First-principles data

CuPt-type In<sub>0.5</sub>Ga<sub>0.5</sub>As, (11-20)-oriented surface, 6.3 Å slab by PBEsol+D3 (remark: doubtful: it includes the strain energy of another functional's geometry) → surface energy σ 0.76 J m⁻²
β-silicon nitride, (0001)-oriented surface, 7.3 Å slab by LDA → ionization potential (IP) 6.05 eV
α-lithium oxide, (111)-oriented surface, 8.0 Å slab by PBEsol → computed energy band gap 2.96 eV; vs measured: bulk Li2O (Fm-3m): optical gap = 6.6 eV (optical absorption)
alpha-germanium telluride (R3m, #160) by rSCAN (remark: doubtful: it includes the strain energy of another functional's geometry) → formation energy -0.02 eV per atom; vs measured: formation enthalpy = -33.5 kJ/mol
MoCoSi (F-43m, #216) by RPBE → magnetic moment per atom 0.00 μB per atom
Na<sub>3</sub>Sc<sub>3</sub>Ag<sub>6</sub>AsP<sub>5</sub> (P3, #143) by PET-MAD-S 1.6 (machine-learned potential) → G<sub>Hill</sub> 35.57 GPa, polycrystalline Young's modulus (Hill) 90.74 GPa, ω<sub>max</sub>(Γ) of the simulation cell 292.1 cm^-1, E<sub>mix</sub> (ref. NaScAg<sub>2</sub>As<sub>2</sub> and NaScAg<sub>2</sub>P<sub>2</sub>, both P-62m) 2.501 meV/atom, Poisson's ratio (Voigt–Reuss–Hill average) 0.276, polycrystalline longitudinal sound velocity 4.618 km/s
bismuth monotelluride (BiTe) (P-3m1, #164), neutral antisite bismuth on the tellurium sublattice (site 3 of 3), tellurium-rich, 36 atoms/cell by SevenNet-l3i5 (machine-learned potential) (remark: doubtful: it includes the strain energy of another functional's geometry) → energy of formation 1.20 eV
NbW<sub>2</sub>CrP<sub>2</sub> (P4mm, #99), substitutional manganese on the niobium site, sublattice concentration 1/4 by r2SCAN (remark: doubtful: it includes the strain energy of another functional's geometry) → energy of substitution 1.28 eV